Crystal, Symmetry, Case, measured, Functional, Remark, Result
MgZn2SeTe2, No. 156, -, -, DFT (r2SCAN), without LO-TO splitting, top zone-centre optical mode 292 1/cm
InGa2Al2N5, R3m, -, -, PET-OMat-S (machine-learned potential), -, C44 80.89 GPa; Hill-averaged Poisson ratio 0.254; empirically predicted hardness HV 14.41 GPa; longitudinal sound speed in the polycrystalline material 7.472 km s⁻¹; polycrystalline transverse sound velocity 4.292 km s⁻¹; Debye characteristic temperature from elastic data 617.8 K
InPS2Se2, No. 5, -, -, r²SCAN+D3(BJ), -, low-frequency dielectric constant 9
chalcopyrite CuInS2, I-42d, -, volume 21.20 Å³/atom (diffraction), hybrid DFT (HSE06), -, mean atomic volume 22 Å^3/atom
ScGaAl2N4, No. 65, 8 GPa, -, TASK, -, calculated minimum vertical band gap 3.208 eV
Co2TaSi3, No. 115, -, -, hybrid DFT (HSE06), -, calculated band gap 0.0 eV
TaAg3, No. 187, -, -, DFT (r2SCAN), doubtful, c-axis resistivity–mean free path product 27.70 10⁻¹⁶ Ω m²
delafossite AgInO2, No. 166, -, -, DFT (r2SCAN), -, lowest optical phonon frequency at Γ (imaginary shown as negative) 81.66 1/cm
InAlTe3, No. 161, -, -, DFT (PBEsol), -, mean atomic volume 29 Å^3/atom
LaRuSi, No. 129, -, -, BEEF-vdW, -, density of states within about 0.2 eV of the Fermi energy 0.751 states/eV per atom
Te2SeSO8, No. 8, -, -, DD-r²SCANH, -, calculated minimum vertical band gap 5.271 eV
Al3Ru2, P-3m1, on the lattice of Al3Ni2, -, hybrid DFT (HSE06), -, calculated band gap 0.0 eV
Y2AlInO6, Cm, -, -, DFT (r2SCAN), -, lowest optical phonon frequency at Γ (imaginary shown as negative) 88.29 1/cm
KAsS2, P-3m1, -, -, SCAN, -, formation enthalpy -0.7 eV atom⁻¹
Sc3HfZr2Ni6, No. 12, "+2% (001) biaxial strain, out-of-plane dimension fixed", -, DFT (r2SCAN), without LO-TO splitting, top zone-centre optical mode 226 1/cm
NbAu2, No. 191, 4 GPa, -, DFT (PBEsol), -, density of states within about 0.2 eV of the Fermi energy 0.308 states/eV per atom; average Fermi velocity 6.372 10⁵ m/s
ThSiSe, No. 139, sheared by +1.5% between the [110] and [001] axes, -, DFT (r2SCAN), without LO-TO splitting, top zone-centre optical mode 313 1/cm
Ga2AlBP4, No. 38, uniaxially strained by -3% along [010], -, r²SCAN+D4, doubtful, low-frequency dielectric constant 11
Lu4N2O3, C2/m, on the lattice of La4N2O3, -, r²SCAN+D3(BJ), -, calculated band gap 1.8 eV
LiAlI4, No. 82, -, -, DFT (PBEsol), -, C13 6.24 GPa; C33 11.31 GPa; C44 5.98 GPa; Hill-averaged Poisson ratio 0.260; longitudinal sound speed in the polycrystalline material 1.657 km s⁻¹; polycrystalline transverse sound velocity 0.943 km s⁻¹
fluorite-type PtGa2, Fm-3m, -1% uniaxial strain along [001], "unstrained PtGa2 (CaF2 type, Fm-3m): band gap 0 eV (a metal, no gap)", hybrid DFT (HSE06), -, calculated band gap 0.0 eV
4H-ZnS, -, "+1% [0001] uniaxial strain, lateral dimensions fixed", -, DFT (PBEsol), -, strain energy 0.452 meV atom⁻¹; applied uniaxial stress (σ > 0 for tension) 1.456 GPa
CdZn2In2O6, R3m, -3% biaxial strain in the (11-20) plane, -, DFT (r2SCAN), doubtful: two programs disagree under PBEsol, strain energy 12.63 meV atom⁻¹
Zn2SnSiP4, No. 82, -, -, DFT (r2SCAN), -, formation enthalpy -0.3 eV atom⁻¹
TlSnBr3, No. 148, keeping the TlSnCl3 lattice, -, hybrid DFT (HSE06), -, calculated minimum vertical band gap 3.271 eV
ZrGeO4, No. 65, -, -, DFT (PBEsol), -, polycrystalline transverse sound velocity 4.348 km s⁻¹; Debye characteristic temperature from elastic data 646.6 K
NiRu3Cu8, No. 164, -, -, PET-OMat-S (machine-learned potential), -, bulk modulus K 172 GPa
Hf2FeCoAl8, No. 139, -, -, DFT (PBEsol), -, lowest optical phonon frequency at Γ (imaginary shown as negative) 110.8 1/cm
CaMg3H4N4, P2, -, -, r²SCAN+rVV10, -, formation enthalpy -0.7 eV atom⁻¹
Ba2AuCu, R3m, "+2.4% uniaxial strain along [1-100], other dimensions held", -, PET-OMAD-S (machine-learned potential), -, lowest optical phonon frequency at Γ (imaginary shown as negative) 48.26 1/cm
TaN, No. 189, 6 GPa, -, PET-MAD-S 1.6 (machine-learned potential), without LO-TO splitting, top zone-centre optical mode 737 1/cm
SrCaO2, Pnma, -, -, DD-RSH-CAM, -, calculated minimum vertical band gap 6.105 eV